Simulation summary

evGW0@r2SCAN gives SrTe in P63/mmc (+2.4% uniaxial strain along [11-20]) a calculated lowest direct band-gap energy E$_{dir}$ of 3.620 eV. In the lab, unstrained SrTe (Fm-3m) shows a smallest direct gap of 3.6 eV (optical spectroscopy). DFT-HSE06 gives Rb$_2$AuF in R$\bar{3}$m, No. 166 a calculated lowest direct band-gap energy E$_{dir}$ of 3.149 eV. HSE12s predicts that SbInO$_3$ in R3c, No. 161 (remark: doubtful) has a calculated lowest direct band-gap energy E$_{dir}$ of 4.877 eV. B1WC gives chalcopyrite BeSiN2 in I-42d a calculated lowest direct band-gap energy E$_{dir}$ of 4.763 eV.